Computed values

Calculations on the (11-20) surface of TiTaC2 in R-3m (9.3 Å film) with GGA-PBEsol yield a specific surface energy of 3.89 J/m^2.

With r²SCAN+D3(BJ), we obtain for the (001) surface of rock-salt RbCl in Fm-3m (6.5 Å film) an electron affinity χ of 0.76 eV. In the lab, RbCl (Fm-3m) shows an electron affinity of 0.5 eV (film, photoelectric yield with synchrotron radiation).

With GGA-PBE, we obtain for the Zn<sub>Cu</sub> defect (site 2 of 2) in Cu<sub>2</sub>PbO<sub>2</sub> in No. 15 (25% Zn) a unit cell dimension a of 8.362 Å, a unit cell dimension b of 8.309 Å, a cell parameter along the c axis of 6.145 Å and a ΔV<sub>atom</sub>/V<sub>atom</sub> of 1.473 %.

With r²SCAN, we obtain for the Bi<sub>Ge</sub> defect in Si<sub>2</sub>CGe in No. 115 (25% Bi) an electronic density of states near the Fermi level (within about 0.4 eV) of 0.213 states/eV per atom.

With PET-OMAD-S (machine-learned potential), we obtain for a TiNbCN(11-20) slab in No. 156 (4.4 Å film) a specific surface energy of 2.47 J/m^2.

With r²SCAN, we obtain for AlGa3P3As in Cm a volume per atom of 20.9 Å³/atom.

Calculations on the P<sub>S</sub> defect in GeSb<sub>2</sub>STe<sub>3</sub> in No. 160 (1 in 4) with rev-vdW-DF2 yield a theoretical ε(lowest unoccupied) − ε(highest occupied) of 0.000 eV.

With GGA-PBE, we obtain for the V<sub>Pt</sub> (q = 0) defect in PtSn<sub>4</sub> in No. 15 (30-atom cell, Sn-rich) (remark: doubtful: it includes the strain energy of another functional's geometry) an E<sub>f</sub> of 0.88 eV.

Calculations on a sheet of Sn3SiS4Se4 with GGA-PBE yield an average electron effective mass of 0.34 m_e.

Calculations on the Br<sub>i</sub> (q = 0) defect in Ca<sub>2</sub>NBr in No. 166 (under +2.25% of biaxial strain in the (0001) plane (on the ordered crystal's own axes), 28-atom cell) with LDA yield a net spin magnetic moment per cell of 1 μ_B and a maximum local spin moment of 0.687 μ_B.

With LDA, we obtain for the Mg<sub>Zn</sub> (q = 0) defect in MgCdZnO<sub>3</sub> in No. 8 (under +1% of biaxial strain in the (11-20) plane, 24-atom cell, from the pure elements) (remark: doubtful: it includes the strain energy of another functional's geometry) an E<sub>f</sub> of -2.67 eV.

Calculations on a sheet of ordered GaSe<sub>0.5</sub>S<sub>0.5</sub> in No. 160 (3 layers) with revPBE+D3(BJ) yield a theoretical direct band gap of 1.357 eV.

With GGA-PBEsol, we obtain for the (100) surface of ZrTiSi2 in Pmn21 (7.4 Å film) a specific surface energy of 2.09 J/m^2.

Calculations on an ordered Ge<sub>0.75</sub>Si<sub>0.25</sub>(11-20) slab in No. 156 (11.9 Å film, hydrogen-capped) with LDA yield a theoretical direct band gap of 1.100 eV.

Calculations on an ordered Sb<sub>2</sub>S<sub>1.5</sub>Te<sub>1.5</sub>(010) slab in No. 12 (4.1 Å film) with revPBE yield a theoretical direct band gap of 1.354 eV.

Calculations on a NaHS(001) slab in No. 11 (11.6 Å film) with r²SCAN yield a film thickness measured between the outermost atomic centers of 8.888 Å and a closest atom–atom distance of 1.344 Å.